{"compound": "Sr3Ga2S6", "space_group": "I4/mmm", "method": "TM", "atomic volume [Å³/atom]": 23.6}
{"compound": "Ti7C2N5", "space_group": "C2/m, monoclinic", "system": "at 12 GPa", "method": "DFT (LDA)", "atomic volume [Å³/atom]": 9.0}
{"compound": "ordered Rb1.5K0.5CuAs", "space_group": "Pm, monoclinic", "method": "hybrid DFT (HSE06)", "atomic volume [Å³/atom]": 30.8}
{"compound": "Li2HgSiSe3Te", "space_group": "P1", "system": "P1 order with 50% unlike pairs", "method": "DFT (r2SCAN)", "atomic volume [Å³/atom]": 25.9}
{"compound": "barium titanium trisulfide (BaTiS3)", "space_group": "P4mm, tetragonal", "method": "MACE-MPA-0 (machine-learned potential)", "atomic volume [Å³/atom]": 22.8, "experiment": "BaTiS3 (P63/mmc): volume = 22.92 Å³/atom (diffraction)"}
{"compound": "AgNiPt4", "space_group": "P4/mmm, tetragonal", "system": "spins ferromagnetic", "method": "DFT (PBEsol)", "atomic volume [Å³/atom]": 14.5}
{"compound": "Al12Mn", "space_group": "Im-3, cubic", "method": "MACE-MPA-0 (machine-learned potential)", "atomic volume [Å³/atom]": 15.7}
{"compound": "TaCa2O4", "space_group": "I4/mmm, tetragonal", "method": "DFT (PBEsol)", "atomic volume [Å³/atom]": 13.4}
{"compound": "Cu2RhTi", "space_group": "I4/mmm, tetragonal", "system": "-1.5% uniaxial strain along [100]", "method": "DFT (PBEsol)", "atomic volume [Å³/atom]": 12.7}
{"compound": "ordered Ga0.25Al0.75As", "space_group": "R3m, rhombohedral", "method": "WC", "atomic volume [Å³/atom]": 23.3}
{"compound": "Ni2RhIrMo4", "space_group": "P4/mmm, tetragonal", "method": "PET-OMat-S (machine-learned potential)", "atomic volume [Å³/atom]": 14.0}
{"compound": "ordered CdGeP0.5As1.5", "space_group": "C2, monoclinic", "method": "DFT (PBEsol)", "atomic volume [Å³/atom]": 24.3}
{"compound": "Mo2P3", "space_group": "C2/m, monoclinic", "method": "DFT (PBEsol)", "atomic volume [Å³/atom]": 14.9}
{"compound": "Ca2SF2", "space_group": "P-3m1, trigonal", "method": "DFT (LDA)", "atomic volume [Å³/atom]": 16.1}
{"compound": "ordered Hf0.5Ti0.5Se1.5Te0.5", "space_group": "Cm, monoclinic", "method": "rev-vdW-DF2", "atomic volume [Å³/atom]": 24.5}
{"compound": "In4SiS4", "space_group": "Cc, monoclinic", "system": "-2% uniaxial strain along [010]", "method": "DFT (PBEsol)", "atomic volume [Å³/atom]": 24.4}
{"compound": "Mn2Nb2Cr3Ru", "space_group": "Pmmm", "method": "MACE-MPA-0 (machine-learned potential)", "atomic volume [Å³/atom]": 14.2}
{"compound": "V3CuO8", "space_group": "C2/m, monoclinic", "system": "+0.5% biaxial strain in the (010) plane", "method": "DFT (PBEsol)", "atomic volume [Å³/atom]": 12.6}
{"compound": "ReMoSe2Te2", "space_group": "P-6m2, hexagonal", "method": "rev-vdW-DF2", "atomic volume [Å³/atom]": 23.1}
{"compound": "ordered PtGeTe0.5Se0.5", "space_group": "P21, monoclinic", "method": "DFT (r2SCAN)", "atomic volume [Å³/atom]": 19.7}
{"compound": "CaLaPt2Ni6B2", "space_group": "P6/mmm", "system": "-2% biaxial strain in the (0001) plane", "method": "WC", "atomic volume [Å³/atom]": 13.0}
{"compound": "zircon-type gadolinium orthovanadate", "system": "-1.6% uniaxial strain along [001]", "method": "DFT (PBEsol)", "atomic volume [Å³/atom]": 13.5, "experiment": "unstrained GdVO4 (I41/amd): volume = 13.63 Å³/atom (diffraction)"}
{"compound": "AlMg8", "space_group": "I4/mmm, tetragonal", "method": "PET-OMat-S (machine-learned potential)", "atomic volume [Å³/atom]": 22.1}
{"compound": "ordered HgSe0.5Te0.5", "space_group": "R3m, rhombohedral", "method": "DFT (PBEsol)", "atomic volume [Å³/atom]": 31.8}
{"compound": "MoTiS2Te2", "space_group": "P-6m2, hexagonal", "method": "r²SCAN+rVV10", "atomic volume [Å³/atom]": 22.3}
{"compound": "Al2Zn2Ti2Hf", "space_group": "C2/m, monoclinic", "system": "+1.5% biaxial strain in the (001) plane", "method": "DFT (r2SCAN)", "atomic volume [Å³/atom]": 16.6}
{"compound": "ordered Hf0.5Zr0.5SnS4", "space_group": "P2/m, monoclinic", "method": "PET-OMat-S+D3(BJ) (machine-learned potential)", "atomic volume [Å³/atom]": 22.3}
{"compound": "HgInLaS3", "space_group": "Cmcm, orthorhombic", "system": "-0.5% uniaxial strain along [100]", "method": "DFT (PBEsol)", "atomic volume [Å³/atom]": 27.0}
{"compound": "L12 FeNi3", "method": "r²SCAN+rVV10", "atomic volume [Å³/atom]": 10.7, "experiment": "volume = 11.14 Å³/atom (diffraction)"}
{"compound": "BiGaZn2O6", "space_group": "R3, rhombohedral", "method": "DFT (PBEsol)", "atomic volume [Å³/atom]": 11.1}
{"compound": "In2Sr3O5Te", "space_group": "P4/mmm, tetragonal", "method": "SevenNet-l3i5 (machine-learned potential)", "atomic volume [Å³/atom]": 18.9}
{"compound": "Sc4ZrN5", "space_group": "I4/m", "method": "PET-MAD-S 1.6 (machine-learned potential)", "atomic volume [Å³/atom]": 11.4}